M05 predicts that a neutral arsenic-site vacancy (V(As)) (next to 2 Ga and 2 In) in monoclinic In2Ga3PAs4 (No. 8) (30-atom host supercell) (remark: doubtful) has a net spin moment of the cell of 0.500 μB and a largest spin moment on one atom of 0.098 μB.
DFT-HSE06 gives a tin atom occupying a zirconium lattice site (Sn(Zr)) in orthorhombic ZrO2 (No. 29) (1/8 substitution) a lattice constant a of 5.310 Å, a lattice constant b of 5.049 Å, a lattice constant c of 5.092 Å, a mean distance from the doped site to its 7 nearest neighbours of 2.165 Å and a change in volume per atom of 0.767 %.
DFT-HSE06 gives the (10-10) face of trigonal Y3PTe2 (No. 164) (slab thickness = 7.1 Å) a density of states within about 0.2 eV of the Fermi level of 0.507 states/eV per atom.
HSE06+D3(BJ) gives a two-dimensional (2D) nanosheet of monoclinic ZrSeTe (No. 12) (1L) a calculated smallest direct gap of 0.609 eV.
r2SCAN+D3(BJ)-ATM predicts that the (11-20) face of hexagonal Ti2PdN (No. 194) (slab thickness = 4.4 Å) has a work function of 3.7 eV.
DFT-HSE06 predicts that the (11-20) face of rhombohedral SrNiAl2 (No. 160) (slab thickness = 6.3 Å) has a density of states within about 0.2 eV of the Fermi level of 0.574 states/eV per atom.
DFT-PBEsol gives a neutral interstitial nitrogen atom (N(i)) in orthorhombic Ca5InSi2 (No. 69) (32-atom cell, μ_i = μ_i(pure element)) a formation energy of -1.2 eV.
HISS gives the (100) face of tetragonal Ta8Pd (No. 139) (slab thickness = 4.8 Å) a work function of 3.7 eV.
DFT-r2SCAN gives a neutral Rh vacancy in La2Rh3Ge (P63/mmc) (36-atom cell) a mean outward shift of the defect site's first shell of neighbours of -0.002 Å and a largest shift of a host atom of 0.172 Å.
r2SCAN+rVV10 gives rhenium replacing selenium in β-indium monoselenide (6.25% Re) a net spin moment of the cell of 3 μB and a largest spin moment on one atom of 2.371 μB.
DFT-PBEsol predicts that RbCrI3 (P-1) has a largest spin moment on one atom of 3.723 μB.
DFT-r2SCAN gives a neutral aluminum-site vacancy (V(Al)) (site 2 of 2) in tetragonal W2Al5 (No. 127) (42-atom host supercell) a largest shift of a host atom of 2.171 Å.
DFT-r2SCAN gives monoclinic Pt2GeSi2 (No. 11) a lattice constant a of 5.994 Å, a lattice constant b of 3.627 Å, a lattice constant c of 7.873 Å, a density of 10.08 g/cm³, a mean distance to the nearest neighbour of 2.414 Å and a β of the conventional cell of 92.25 °.
LDA+U gives the (11-20) face of trigonal BaMnPtO6 (No. 149) (slab thickness = 7.7 Å) a net magnetic moment of 0.2 μB/atom.
DFT (LDA) gives a neutral zinc-site vacancy (V(Zn)) (site 2 of 3) in orthorhombic HgZn2S3 (No. 25) (48-atom cell, μ_i = μ_i(pure element)) (remark: doubtful: it includes the strain energy of another functional's geometry) a formation energy of 3.9 eV.
Experiment gives ZrS2 (P-3m1) an ionisation energy of 6.9 eV (single crystal, (001) face, photoemission threshold). DFT-HSE06 predicts that the (001) face of cubic ZrS2 (No. 227) (slab thickness = 7.7 Å) has an ionization energy of 6.4 eV.
MS-PBEl predicts that SrRhSn (P4/nmm) has a density of states within about 0.2 eV of the Fermi level of 0.732 states/eV per atom.
HSE12 gives tetragonal LaYMg4Cd2 (No. 123) an elastic constant C33 of 65.87 GPa, an elastic constant C44 of 36.66 GPa, an energy of mixing from LaYCd6 and LaYMg6 in the P4/mmm structure of 15.32 meV/atom, a Poisson's ratio (Hill average) of 0.239, a longitudinal speed of sound in a polycrystal of 4.179 km/s and a transverse speed of sound in a polycrystal of 2.448 km/s.
SCAN+rVV10 gives a neutral Cu-on-As antisite in CuAsO4 (I-4) (24-atom cell, from the pure elements) (remark: doubtful: it includes the strain energy of another functional's geometry) a formation energy of 5.6 eV.
HSE06+D3(BJ) gives a neutral sulfur antisite on the selenium site (S(Se)) (site 2 of 6) in trigonal Sn3GeS2Se6 (No. 156) (36-atom cell, μ_i = μ_i(pure element)) (remark: doubtful: it includes the strain energy of another functional's geometry) a formation energy of -0.2 eV.
DFT-PBEsol predicts that an arsenic atom occupying an oxygen lattice site (As(O)) (next to 2 Ti) in orthorhombic perovskite BaTiO3 (1/24 substitution) has a substitution energy of 8.3 eV.
DFT-r2SCAN gives cubic La3Cu4Al4 (No. 217) a calculated band gap of 0.0 eV.
DFT-PBEsol predicts that Cd5STe3Se (Cm) has a density of states within about 0.4 eV of the Fermi level of 0.283 states/eV per atom.
DFT-PBEsol gives ScCoRhSn (Pmmm) a net magnetic moment of 0.2 μB/atom.